Calculated properties

Calculations on IrMo₃ (Pm3̄n, cubic) with r2SCAN+rVV10 yield a DOS near EF (about ±0.4 eV) of 1.071 states/eV per atom. Calculations on LuCuO2 (P63/mmc) (-0.5% biaxial strain in the (10-10) plane) with DD-RSH-CAM yield a calculated bandgap of 4.9 eV. Calculations on ordered Cd₀.₂Mg₀.₆Zn₀.₂S₀.₄Te₀.₆ (Cm, monoclinic) (-1.6% biaxial strain in the (001) plane) with PBEsol (remark: doubtful) yield an ε(0) of 9. With SCAN+rVV10, we obtain for PtTi2S3Se3 (P3m1) a ΔHf of -1.1 eV atom⁻¹. Calculations on Al₂GaN₃ (P4/nmm, tetragonal) with PBEsol (remark: without LO-TO splitting) yield a highest phonon wavenumber at q = 0 (without LO–TO splitting) of 795 1/cm. With HSE06, we obtain for ordered K₀.₄Li₀.₆I (C2/m, monoclinic) a lattice parameter a of 15.64 Å, a cell length b of 4.575 Å, a c lattice constant of 11.10 Å, a calculated density of 3.453 g/cm³, an average distance from each atom to its closest neighbor of 2.949 Å and an angle β between the conventional lattice vectors a and c of 117.3 degrees. With sX-LDA, we obtain for CuAu-ordered CuAlSe2 (P-4m2) (+1.6% uniaxial strain along [110]) a calculated bandgap of 1.8 eV. Experimentally, unstrained CuAlSe2 (I-42d) has a band gap of 2.72 eV (298 K, direct). Calculations on MgCaNa₂As₂ (P4̄m2, tetragonal) with PBEsol yield a ΔHf of -0.7 eV atom⁻¹. With HSE06, we obtain for Al₂AsSbO₈ (Cmmm, orthorhombic) a ΔHf of -2.1 eV atom⁻¹. Calculations on anatase-type SnO₂ with SCAN+rVV10 yield a volume per atom of 14 Å³/atom. Measurements on SnO2 (P42/mnm) find a volume of 11.91 Å³/atom (diffraction). Calculations on RbIr2As2 (I4/mmm) with PET-OMat-S (machine-learned potential) yield a volume per atom of 24 Å³/atom. With PBEsol, we obtain for PbZn4S2Se3 (R3m) (remark: without LO-TO splitting) a highest phonon wavenumber at q = 0 (without LO–TO splitting) of 328 1/cm.